Simulation summary

AlN (No. 136), external pressure of 12 GPa by DD-RSH-CAM => theoretical band gap 6.48 eV [experiment: AlN (phase not stated) at ambient pressure: band gap = 6.2 eV (extrapolated to 0 K, Varshni fit)]
K2TeBr6 (No. 87), at the lattice parameters of Rb2TeBr6 by HSE06 hybrid DFT => theoretical band gap 2.98 eV [experiment: unstrained K2TeBr6 (P21/c): optical gap = 2.17 eV (optical)]